compound & symmetry & system & method & remark & result & observed \\
\hline
famatinite Cu₃SbS₄ & - & Ag_Sb defect, 1/4 substitution & PBEsol & - & substitution energy E_sub 0.85 eV & - \\
orthorhombic Cd₆SSe₂Te₃ & C222 & V_Cd⁰ defect (next to 2 Se and 2 Te), 24 atoms/cell & HSE06 & - & theoretical largest eigenvalue gap in the neighborhood of the Fermi level 1.483 eV; theoretical energy gap between occupied and unoccupied states 1.483 eV & - \\
AgPSe & Pnma & - & PBEsol & - & D(E) averaged from about 0.4 eV below to about 0.4 eV above E_F 0.166 states/eV per atom; Voigt–Reuss–Hill shear modulus 16.30 GPa; Hill-averaged Young's modulus 44.72 GPa; polycrystalline Poisson's ratio ν (Hill average) 0.372; polycrystalline longitudinal sound velocity 3.818 km s⁻¹; speed of sound (shear waves, polycrystal) 1.724 km s⁻¹ & - \\
Al3NP2 & P3m1 & neutral N vacancy (4-fold site), 36-atom cell, from the pure elements & MACE-MPA-0 (machine-learned potential) & - & formation energy E_f 3.30 eV & - \\
tetragonal Ru₇CuAl₆ & P4/mmm & - & PBEsol & - & C33 326.7 GPa; C44 143.2 GPa; polycrystalline Poisson's ratio ν (Hill average) 0.285 & - \\
tetragonal Sc₅Ag₄Al & P4/mmm & Sc_Ag⁰ defect (14-fold site), 40 atoms/cell & r2SCAN+D3(BJ) & - & D(E) averaged from about 0.4 eV below to about 0.4 eV above E_F 0.882 states/eV per atom & - \\
hexagonal Y₂RhGa₃(10-10) surface & P6₃/mmc & slab thickness = 4.7 Å & vdW-DF2 & - & WF 3.41 eV & - \\
monoclinic RhPt₈Pd₂(001) surface & C2/m & slab thickness = 5.9 Å & HSE06 & - & theoretical VBM–CBM gap 0.00 eV & - \\
Mo₄S₅Se₂Te & - & two-dimensional structure & r²SCAN & doubtful & ionisation energy 5.49 eV & - \\
Ca2In8Sn & Cmmm & Sc substituting for Ca, 1 in 6 & PET-MAD-S 1.6 (machine-learned potential) & - & substitution energy E_sub 0.18 eV & - \\
orthorhombic ordered AuBr₀.₅I₀.₅ & Cmme & Iᵢ⁰ defect, relative to the pure elements, supercell of 32 atoms & rVV10 & - & formation energy E_f 0.94 eV & - \\
tetragonal Mg₄MnSTe₄ & I-4 & - & PET-OMat-S+D3(BJ) (machine-learned potential) & - & atomic volume 30.0 Å3/atom & - \\
rhombohedral Cd₁₈SnSe₁₇ & R3m & - & HSE06 & - & theoretical energy gap between occupied and unoccupied states 0.000 eV; max. atomic spin moment m_s 0.517 μB & - \\
ScInN2 & P3m1 & (11-20) surface, 8.9 Å film & HSE06 & - & surface energy per unit area 1.56 J m⁻² & - \\
monoclinic MgAgInSe₂S & Cm & - & SCAN & doubtful: it includes the strain energy of another functional's geometry & formation energy referenced to the Cm phases of MgAgInSe₃ and MgAgInS₃ 11.67 meV per atom & - \\
hexagonal BaGeAs(11-20) surface & P-6m2 & slab thickness = 18.3 Å & optB88-vdW & doubtful: it includes the strain energy of another functional's geometry & surface energy per unit area 0.35 J m⁻² & - \\
monoclinic BaSr₄Ca₈(110) surface & C2/m & slab thickness = 10.3 Å & HSE12 & - & theoretical VBM–CBM gap 0.00 eV & - \\
triclinic Ag₃As₂O₈ & P-1 & V_O⁰ defect (site 1 of 4), 26 atoms/cell & OFR2 & - & D(E) averaged from about 0.4 eV below to about 0.4 eV above E_F 0.339 states/eV per atom & - \\
trigonal LaCrP₂O₈ & P-3 & Si_P defect, 1/6 substitution & r²SCAN & - & net spin magnetization integrated over the cell 8 μB; max. atomic spin moment m_s 2.287 μB & - \\
tetragonal Pd₅Ag(101) surface & P4/mmm & slab thickness = 10.7 Å & EAM (force field) & - & surface energy per unit area 1.62 J m⁻² & - \\
orthorhombic ZrMoSi & Fmmm & - & LDA & - & D(E) averaged from about 0.4 eV below to about 0.4 eV above E_F 0.606 states/eV per atom & - \\
monoclinic ZrSnS₃Se & Cm & Se_S⁰ defect (site 1 of 3), 36 atoms/cell & r2SCAN+D3(BJ) & - & theoretical largest eigenvalue gap in the neighborhood of the Fermi level 0.231 eV; theoretical energy gap between occupied and unoccupied states 0.231 eV & - \\
orthorhombic Ba₂AuSe(001) surface & Pmmn & slab thickness = 9.4 Å & SOGGA & - & WF 2.25 eV & - \\
cubic Cs₂AgFeCl₆ (cesium silver iron chloride) & Fm-3m & - & r²SCAN & not the ground state & a-axis lattice constant 10.28 Å & a = 10.214 Å (30 K, neutron powder diffraction) \\
L21 ZrCo₂Al(110) surface & - & slab thickness = 10.6 Å & PBEsol & - & max. atomic spin moment m_s 0.000 μB; spin polarization near the Fermi level 3.37 % & - \\
tetragonal ordered Ca₄Sb₂.₅P₀.₅ & I-4 & V_Sb⁰ defect (site 1 of 2), 28 atoms/cell & r²SCAN & - & average nearest-neighbor outward relaxation at the defect site 0.187 Å; largest host-atom relaxation distance 0.260 Å & - \\
tetragonal Ca₂IrSn₈ & P4/mmm & Sr_Ca defect, 1/8 substitution & mBEEF & - & D(E) averaged from about 0.4 eV below to about 0.4 eV above E_F 0.381 states/eV per atom & - \\
tetragonal Rb₂NaLaF₆(100) surface & I4/m & slab thickness = 9.5 Å & r²SCAN & doubtful: it includes the strain energy of another functional's geometry & surface energy per unit area 0.52 J m⁻² & - \\
BeCdHgS3 & P3m1 & - & PBEsol & - & minimum optical phonon frequency ω_min at the Γ point (imaginary modes negative) 28.46 cm-1 & - \\
cubic ordered Mg₀.₇₅Cd₀.₂₅S & P-43m & - & PBEsol+D3(BJ) & - & Debye temperature (elastic) 278.8 K & - \\
rhombohedral Cd₃Zn₂Se₂Te₃(11-20) surface & R3m & slab thickness = 6.5 Å & PBEsol & - & surface energy per unit area 0.32 J m⁻² & - \\
tetragonal MgAg₂SnSe₄ & I-4 & Hg_Ag defect (site 2 of 2), 1/8 substitution & r2SCAN+SOC & doubtful: it includes the strain energy of another functional's geometry & substitution energy E_sub 0.65 eV & - \\